Formula	Space group	Functional	Remark	Volume [Å³ per atom]	experiment
U2Co3Ge	P63/mmc	r2SCAN	doubtful	14.5	-
Bi₂STeI₂	Pm, monoclinic	PET-OMat-S+D3(BJ) (machine-learned potential)	-	35.4	-
delta′-NbN	-	PBEsol	-	10.6	volume = 10.55 Å³/atom (diffraction)
Ag₂In₂Te₃Se	C2, monoclinic	HSE06	-	32.6	-
MgTaVO₆	Cm, monoclinic	PBEsol	-	11.6	-
W2S3Se	P21/m	r²SCAN+D3(BJ)	-	18.7	-
Sc6CuTeSe	P-6	r2SCAN	-	20.9	-
CaZrP₂O₈	C2/m, monoclinic	BEEF-vdW	-	13.7	-